Computed values

AgGaSe₂ (P-4m2), +0.8% uniaxial strain parallel to [110] by PBEsol → V/N 24.3 Å^3/atom; vs expt.: unstrained AgGaSe2 (I-42d): volume 24.26 Å³/atom (diffraction)